Computed values

## monoclinic C1 O8 Si3 [C2], (001) biaxial strain, ε = +1.5%
PBEsol results
volume: 12.0 Å³ per atom

## tetragonal lithium indium telluride LiInTe2 [P4/mmm]
MACE-MPA-0 (machine-learned potential) results
volume: 28.4 Å³ per atom

## trigonal Al1 As1 P1 Sb1 [P3m1]
MACE-MPA-0 (machine-learned potential) results
volume: 30.1 Å³ per atom

## trigonal indium gallium nitride InGa3N4 [P3m1], ε_[0001] = -2.4%, uniaxial
PBE results
volume: 12.6 Å³ per atom

## Ga2Al2Sb3As [R3m], -0.5% biaxial strain in the (11-20) plane
PBE results
volume: 28.3 Å³ per atom

## tetragonal barium calcium titanium oxide BaCaTi2O6 [P4mm], (001) biaxial strain, ε = -2%
rigid-ion Morse (force field) results
remark: doubtful: it relaxed to a cell whose proportions differ from the given one's by over 8%
volume: 11.9 Å³ per atom

## orthorhombic Y-Pt-Ga-Al compound Y2Pt8GaAl [Cmmm]
PBEsol results
volume: 17.3 Å³ per atom

## orthorhombic samarium chromium sulfide SmCrS3 [Pnma]
PBE results
volume: 18.6 Å³ per atom

## orthorhombic hafnium tin oxide HfSnO4 [Cmmm], (001) biaxial strain, ε = +2%
PET-OMat-S (machine-learned potential) results
volume: 13.0 Å³ per atom

## orthorhombic tungsten titanium molybdenum sulfide WTiMo2S8 [Pmm2]
optB88-vdW results
volume: 18.4 Å³ per atom

## CaAg2GeO4 [I-42m], +2.4% uniaxial strain along [100]
MACE-MPA-0 (machine-learned potential) results
volume: 16.2 Å³ per atom

## tetragonal O8 Si3 Ti1 [P-4m2], under 6 GPa pressure
PBEsol results
volume: 18.0 Å³ per atom

## 3R-WS2 [R3m]
vdW-DF-cx results
volume: 17.7 Å³ per atom
expt.: volume = 17.74 Å³/atom (diffraction)

## orthorhombic tungsten titanium silicide WTi3Si4 [Pmm2], under 4 GPa pressure
PBEsol results
volume: 14.1 Å³ per atom

## tetragonal Pb2 S2 Se1 Sn1 [I4mm], ε_[100] = +1%, uniaxial
MACE-MPA-0 (machine-learned potential) results
volume: 27.7 Å³ per atom

## tetragonal cesium silver titanium sulfide Cs2Ag2TiS4 [P42/mcm]
PBEsol results
volume: 26.6 Å³ per atom
expt.: volume = 27.35 Å³/atom (153 K, diffraction)

## orthorhombic Br5 Cs2 I1 Pb2 [Cmmm]
PET-OMat-S (machine-learned potential) results
volume: 44.9 Å³ per atom

## orthorhombic tungsten molybdenum oxide WMoO6 [Pmm2], (010) biaxial strain, ε = -2%
PBEsol results
volume: 13.5 Å³ per atom

## cubic HfO2 [Fm-3m]
CHGNet 0.3.0 (machine-learned potential) results
volume: 10.9 Å³ per atom
expt.: volume = 11.15 Å³/atom (diffraction)

## trigonal gallium aluminum nitride GaAl7N8 [P3m1], (0001) biaxial strain, ε = -0.75%
PBE results
volume: 10.7 Å³ per atom

## K4Li2AsP [Amm2], -1.5% biaxial strain in the (001) plane
PBE results
volume: 29.2 Å³ per atom

## tetragonal lutetium barium copper oxide LuBa2Cu3O6 [P4/mmm]
PBE results
volume: 15.1 Å³ per atom
expt.: volume = 14.55 Å³/atom (diffraction)

## hexagonal Lu [P63/mmc]
r2SCAN results
volume: 29.0 Å³ per atom
expt.: volume = 29.69 Å³/atom (diffraction)

## monoclinic Ge1 Si1 [C2/c], under 1.5 GPa pressure
MACE-MPA-0 (machine-learned potential) results
volume: 21.3 Å³ per atom